Simulation summary

CoZn2 [#164] was studied in PET-OMat-S (machine-learned potential), where its E_f equals 0.04 eV per atom.

Within LAK, L12-ordered CrPt3 is found to have a net magnetic moment μ of 0.84 μB/atom. In the lab, it shows a net moment of 0.63 μB/atom (from the magnetisation, on an annealed alloy).

Within r2SCAN+D3(BJ)-ATM, BiSc3S2Te4 [R3m] is found to have an electron effective mass m* of 0.84 m₀.

Within DFT (PBEsol), ZrAuAg2 [I4/mmm] is found to have a theoretical density of 11.81 g/cc, an average nearest-neighbor distance of 2.901 Å, a unit-cell parameter a of 4.216 Å, a lattice parameter c of 7.969 Å and an avg. NN distance at the Zr site (12 neighbors) of 2.928 Å.

Within hybrid DFT (HSE06), Hf4Ta4SiGe3 [Amm2] is found to have a V/N of 18.1 A^3/atom.

RbHgScF6 [#149] (under uniaxial strain of +2.4% in the [11-20] direction) was studied in vdW-DF-C09, where its V/N equals 18.6 A^3/atom.

HgBeZnTe3 [#156] was studied in hybrid DFT (HSE06), where its calculated Eg equals 1.44 eV.

CsBaP [#129] was studied in DFT (PBEsol) (remark: doubtful), where its average high-frequency dielectric constant equals 6.601 and its polarization-averaged long-wavelength refractive index equals 2.569.

Ag2ScF5 [#71] (P = 6 GPa) was studied in r2SCAN+D3(BJ)-ATM (remark: without LO-TO splitting), where its ω_max(Γ) equals 563 cm-1.

Within PET-MAD-S 1.6 (machine-learned potential), Nb4Co3Ir [#139] (under uniaxial strain of -3% in the [110] direction) (remark: without LO-TO splitting) is found to have an ω_max(Γ) of 285 cm-1.

Within MACE-MPA-0 (machine-learned potential), Mg3Zn3S2Se4 [#8] (under uniaxial strain of -1% in the [010] direction) is found to have a frequency of the lowest Γ-point optical mode (negative values denote imaginary frequencies) of 50.92 cm-1.

Within rMGGAC, Be5Pt [#216] (+3.38% [001]/[110] shear strain) is found to have a calculated Eg of 0.00 eV.

Ti4S5Te3 [#156] (under uniaxial strain of +1.2% in the [11-20] direction) was studied in HSE06+D3(BJ), where its V/N equals 20.8 A^3/atom.

Within optB88-vdW, CsRb2TaSe4 [I-42m] is found to have a calculated Eg of 2.02 eV.

TiIn3 [I4/mmm] was studied in DFT (PBEsol), where its elastic Debye temperature θD equals 295.4 K.

Within PET-OMat-S (machine-learned potential), tetragonal diiron boride [#140] (P = 8 GPa) is found to have a V/N of 8.8 A^3/atom. Experiment gives Fe2B (I4/mcm) at ambient pressure a volume of 9.24 Å³/atom (diffraction).

Within QSGW, LiCaAs [#194] (with the lattice vectors of LiSrAs) is found to have a calculated Eg of 2.24 eV.

Sr2Zn3Al [#187] was studied in r2SCAN+SOC, where its N(E) within ~0.2 eV of EF equals 0.626 states/eV per atom.

indium niobate (InNbO4) [#216] (with the lattice vectors of YNbO4) was studied in WC, where its calculated lowest direct band-gap energy E_dir equals 3.781 eV.

Within vdW-DF-cx, PdNi3Si4 [#38] is found to have a N(E) within ~0.2 eV of EF of 0.277 states/eV per atom.

K2GaO2F [P-3m1] was studied in DFT (PBEsol), where its calculated lowest direct band-gap energy E_dir equals 3.433 eV.

Within DFT (PBEsol), TaNi2Si2 [I4/mmm] is found to have a C33 of 335.7 GPa, a C44 of 91.11 GPa, a VRH Poisson's ratio of 0.331, an aggregate compressional wave velocity VP of 5.930 km/s, a polycrystalline transverse sound velocity of 2.983 km/s and an elastic Debye temperature θD of 428.1 K.

Within hybrid DFT (HSE06), Be4Te3Se [Amm2] (+3% biaxial strain in the (010) plane) is found to have a maximum first-shell bond length around beryllium of 2.524 Å and a lattice strain perpendicular to the (010) planes of -2.530 %.

Within DFT (r2SCAN), PbPtWO6 [#149] is found to have a hole eff. mass (directional harmonic avg.) of 0.656 m₀.